ordered Mg<sub>0.4</sub>Cd<sub>0.6</sub>Te in R3m, No. 160, uniaxial strain ∥ [0001]: +2%, transverse dimensions constant by DFT (PBEsol) -> electron effective mass m* 0.09 m₀
Ni-Mn compound NiMn in P-6m2, No. 187 by MACE-MPA-0 (machine-learned potential) -> ΔE<sub>f</sub> 0.06 eV/atom
Sr2RuSnO6 in I4/m, +1.5% uniaxial strain along [110], other dimensions held by DFT (PBE) (remark: not the ground state) -> average nearest-neighbor distance 2.139 Å, shortest Ru–X distance (X in the first shell) 1.979 Å, longest Ru–X distance (X = first-shell neighbor) 2.065 Å
vanadium monoxide in I4/mmm, No. 139, +5.4% [110]/[001] shear strain by DFT (LDA) -> magnetization M 0.00 μ_B/atom
Rb<sub>3</sub>HoV<sub>2</sub>O<sub>8</sub> (rubidium holmium vanadium oxide) in P-3m1, No. 164 by PBE+U -> volume per atom 18.3 A^3/atom
Ru<sub>2</sub>PtNiSi<sub>8</sub> (ruthenium platinum nickel silicide) in R3m, No. 160 by SevenNet-l3i5 (machine-learned potential) (remark: without LO-TO splitting) -> highest-frequency Γ mode without LO–TO splitting 386 cm^-1
Nb-Al-Ni compound Nb<sub>2</sub>AlNi in Pmm2, No. 25, at a pressure of 8 GPa by DFT (LDA) -> DOS at the Fermi level 0.934 states/eV per atom, avg. Fermi velocity v<sub>F</sub> 2.730 10⁵ m/s
rock-salt TaC in Fm-3m, +2.25% biaxial strain in the (110) plane, other dimensions held by DFT (PBEsol) (remark: doubtful) -> energy relative to the unstrained structure 26.37 meV atom⁻¹
NiAuZn<sub>2</sub>Ge<sub>2</sub> (nickel gold zinc germanide) in R3m, No. 160 by DFT (PBEsol) -> ΔE<sub>f</sub> -0.14 eV/atom
Pb2ZrNbO6 in P4/mmm by DFT (r2SCAN) -> volumetric mass density 8.295 g cm⁻³, average nearest-neighbor distance 2.202 Å, a 5.813 Å, c-axis length 4.114 Å, average Pb-site bond length (12 nearest neighbors) 2.908 Å
HfMoN2 in P-3m1, -1% biaxial strain in the (11-20) plane by DFT (PBE) -> volume per atom 10.9 A^3/atom
ordered Na<sub>0.5</sub>Li<sub>0.5</sub>MgF<sub>3</sub> in Amm2, No. 38, ε<sub>biax</sub> = +2% in the (100) plane by GLLB-SC -> calculated minimum direct band gap 12.71 eV
zinc-blende aluminum nitride, under uniaxial strain of +2% in the [001] direction by DFT (PBE) -> softest optical mode frequency at q = 0 (negative if unstable) 626.5 cm^-1, average high-frequency dielectric constant 4.635, orientationally averaged refractive index in the long-wavelength limit 2.153, linear birefringence (e-ray index minus o-ray index) -0.003; vs experiment: unstrained AlN (wurtzite, P63mc): refractive index = 2.1 (at 555 nm, 300 K); unstrained AlN (zinc blende, F-43m): electronic permittivity = 4.2
MgCd<sub>3</sub>Zn<sub>3</sub>Se<sub>7</sub> (magnesium cadmium zinc selenide) in R3m, No. 160 by DFT (PBEsol) -> hole effective mass (harmonic mean over directions) 0.236 m₀
Fe-Pt-Pd compound Fe<sub>2</sub>PtPd in I4/mmm, No. 139 by SevenNet-0 (machine-learned potential) -> volume per atom 13.8 A^3/atom
body-centered cubic tungsten by DFT (r2SCAN) -> volume per atom 15.7 A^3/atom; vs experiment: volume = 15.85 Å³/atom (diffraction)
Ru5GeSi4 in R-3m by DFT (r2SCAN) -> a 4.150 Å, c-axis length 25.46 Å, volumetric mass density 9.057 g cm⁻³, average nearest-neighbor distance 2.509 Å, shortest Ge–X distance (X in the first shell) 2.556 Å, longest Ge–X distance (X = first-shell neighbor) 2.588 Å
Mn-Fe-Pd compound MnFePd in I4mm, No. 107 by MACE-MPA-0 (machine-learned potential) (remark: doubtful: it relaxed to a cell whose proportions differ from the given one's by over 8%) -> volume per atom 13.8 A^3/atom
CoPtPdNi in P4mm by WC -> magnetization M 0.82 μ_B/atom
TiVWGe6 in P2, +1.2% uniaxial strain along [010] by DFT (r2SCAN) -> D(E) averaged from about 0.2 eV below to about 0.2 eV above E<sub>F</sub> 0.445 states/eV per atom
yttrium oxytelluride in I4/mmm, No. 139 by DFT (PBEsol) -> calculated E<sub>gap</sub> 1.01 eV
ordered Cd<sub>0.5</sub>Zn<sub>0.5</sub>O in P-4m2, No. 115, under uniaxial strain of +0.75% in the [100] direction by DFT (PBEsol) -> softest optical mode frequency at q = 0 (negative if unstable) 93.99 cm^-1
HfV<sub>2</sub>O<sub>6</sub> (hafnium vanadium oxide) in C222, No. 21, ε<sub>biax</sub> = -2% in the (100) plane by DFT (PBE) -> a 5.803 Å, b 10.08 Å, c-axis length 6.283 Å, volumetric mass density 3.400 g cm⁻³, average nearest-neighbor distance 1.796 Å, shortest O–X distance (X in the first shell) 1.777 Å
rutile-type silica by DFT (r2SCAN) (remark: doubtful: it includes the strain energy of another functional's geometry) -> energy difference ΔE with respect to the C2/c phase 136.2 meV atom⁻¹
SrPbHfTiO6 in Pmm2 by DFT (PBEsol) -> volume per atom 13.1 A^3/atom
sodium bromide in Pm-3m, No. 221 by DFT (PBEsol) -> electron effective mass m* 0.29 m₀
Cu2Sc2S3Se in C2, -3% uniaxial strain along [100], other dimensions held by PBE0 -> calculated E<sub>gap</sub> 2.84 eV
Bi<sub>2</sub>Se (bismuth selenide) in P-3m1, No. 164, ε<sub>biax</sub> = +0.5% in the (0001) plane by DFT (LDA) -> calculated E<sub>gap</sub> 0.00 eV
Mg<sub>2</sub>Cd<sub>4</sub>S<sub>3</sub>Se<sub>3</sub> in P3m1, No. 156 by DFT (LDA) -> hole effective mass (harmonic mean over directions) 0.353 m₀
GeSi<sub>5</sub> in P3m1, No. 156, under uniaxial strain of +2% in the [0001] direction by DFT (LDA) -> electron effective mass m* 0.27 m₀
titanium monotelluride in Fm-3m, No. 225 by WC (remark: not the ground state; doubtful) -> avg. Fermi velocity v<sub>F</sub> 2.662 10⁵ m/s
Na<sub>3</sub>OCl in Pm-3m, No. 221 by DFT (PBEsol) -> volume per atom 18.1 A^3/atom; vs experiment: volume = 18.18 Å³/atom (diffraction)